Crystal  Space group  Case  expt.  Functional  Mean atomic volume [Å^3/atom]
CoSb2Te5  C2/m, #12  -  -  r2SCAN+rVV10  29
Ba4TiIr2O12  R-3m  -  -  PBE0  14
La2Te3  I-42d  no spin  -  r2SCAN+rVV10  34
Ti6Fe24AlSi17  Immm  -  -  r2SCAN  11
GeO2  C2/m  -  GeO2 (P42/mnm): volume 9.22 Å³/atom (diffraction)  r2SCAN  13
NiPd7Te  Amm2, #38  -  -  r2SCAN  16
W2Re10C7  P-6m2, #187  -  -  r2SCAN  11
NaTaN2  R-3m, #166  -  -  r2SCAN  12